Computed values

## CsCl-type ScRu
revTPSS results
calculated electronic band gap: 0.0 eV

## Pb3Sn2Se4Te (R3m)
HISS results
remark: doubtful: the cell's symmetry or starting geometry may have kept it from a lower structure
calculated electronic band gap: 0.7 eV

## SrAg2Te2 (P-3m1), in the unit cell of CaAg2Te2
LDA results
calculated electronic band gap: 0.9 eV

## SrMg2Ti2O7 (Imm2), -2% uniaxial strain along [100]
RS-DDH results
calculated electronic band gap: 4.4 eV

## LiAgF2 (P63/mmc)
evGW0@r2SCAN results
calculated electronic band gap: 4.4 eV

## SrSnO3 (Cmcm)
HSE06 results
calculated electronic band gap: 4.1 eV
experiment: SrSnO3 (orthorhombic, Pnma): optical gap = 3.88 eV (powder, UV-Vis reflectance)

## MgCd4Se5 (R3m)
PBEsol results
calculated electronic band gap: 0.7 eV

## TaNbO2I4 (Cm)
DD-RSH-CAM results
calculated electronic band gap: 2.0 eV

## NbV2CN2 (Amm2), in the unit cell of NbMo2CN2
HISS+SOC results
calculated electronic band gap: 0.0 eV

## Zn3SSeTe (Cm), [001], [010] shear strain component = +2.25%
HSE06 results
calculated electronic band gap: 2.1 eV

## SrCa2SSe2 (Immm), -1.2% biaxial strain in the (001) plane
QSGW results
calculated electronic band gap: 4.1 eV

## WC-type MoP, [0001], [11-20] shear strain component = +1.5%
HSE06 results
calculated electronic band gap: 0.0 eV
experiment: unstrained MoP (P-6m2): band gap = 0 eV (a metal, no gap)

## AcAgOS (P4/nmm), in the unit cell of AcAgOSe
HSE06 results
calculated electronic band gap: 2.0 eV

## MgTi2Ta (Cmmm), on the lattice of MgSc2Ta
HSE12s results
remark: doubtful: it relaxed to a cell whose proportions differ from the given one's by over 8%
calculated electronic band gap: 0.0 eV

## InGa5P5Sb (P3m1), under biaxial strain of +1.2% in the (0001) plane
rev-vdW-DF2 results
calculated electronic band gap: 0.0 eV

## SrCaCuGa (R3m)
HSE06 results
calculated electronic band gap: 0.0 eV

## Pr2Cu2GeSn (P-6m2)
LDA results
calculated electronic band gap: 0.0 eV

## TaPt2SSe5 (P3m1)
TM results
calculated electronic band gap: 0.0 eV

## CsRb2KAu2Bi2 (Pm)
HSE06 results
calculated electronic band gap: 1.2 eV

## H4SnP2F2 (C2/m), under biaxial strain of -1% in the (001) plane
DD-PBE0 results
calculated electronic band gap: 2.9 eV

## GeBiTe3 (R-3)
HSE06+D3(BJ) results
calculated electronic band gap: 0.6 eV

## In2Al3As3P2 (Imm2), at a pressure of 4 GPa
HSE06 results
calculated electronic band gap: 1.9 eV

## In3GaAs4 (Pmm2)
LDA results
calculated electronic band gap: 0.0 eV
experiment: In0.75Ga0.25As (alloy, F-43m): band gap = 0.57 eV (12 K, band-to-band photoluminescence peak)

## Li3AgCl4 (R3m)
HSE06 results
calculated electronic band gap: 4.2 eV